First-principles data

In the lab, SrAu3Ge (P4/nmm) shows a volume of 21.61 Å³/atom (173 K, diffraction). When SrAu₃Ge [P4mm, no. 99] is calculated with r2SCAN, the volume per atom is 22.2 Å³/atom.
When CaLa₃ON₃ [I-43m, no. 217] is calculated with r2SCAN+rVV10, the volume per atom is 17.4 Å³/atom.
We ran r2SCAN on LiMgCuSi₂ [I-4m2, no. 119] and found that its volume per atom is 15.4 Å³/atom.
Experimentally, RbAu (Pm-3m) has a volume of 34.64 Å³/atom (diffraction). We ran r2SCAN on RbAu [P6₃/mmc, no. 194] and found that its volume per atom is 37.5 Å³/atom.
In experiments on RhS2 (Pa-3), the volume is 14.52 Å³/atom (diffraction). We ran PBEsol on RhS₂ [Pa-3, no. 205] and found that its volume per atom is 15.1 Å³/atom.
In experiments on GaTe (C2/m), the volume is 29.94 Å³/atom (diffraction). When monoclinic GaTe is calculated with r2SCAN+rVV10, the volume per atom is 30.4 Å³/atom.
When PdTh₂Te₆ [C2/m, no. 12] is calculated with r2SCAN+rVV10, the volume per atom is 32.3 Å³/atom.
We ran r2SCAN+rVV10 on ordered Ba₀.₅Sr₁.₅NCl [R3m, no. 160] and found that its volume per atom is 23.7 Å³/atom.
We ran r2SCAN on LaAuOTe [P4/nmm, no. 129] and found that its volume per atom is 22.1 Å³/atom.
We ran r2SCAN on NiIn₂ [I4/mcm, no. 140] and found that its volume per atom is 18.5 Å³/atom.
When AgAuS [Fddd] is calculated with r2SCAN, the volume per atom is 21.1 Å³/atom.
We ran r2SCAN+rVV10 on CoGaCrS₄ [P3m1, no. 156] and found that its volume per atom is 18.6 Å³/atom.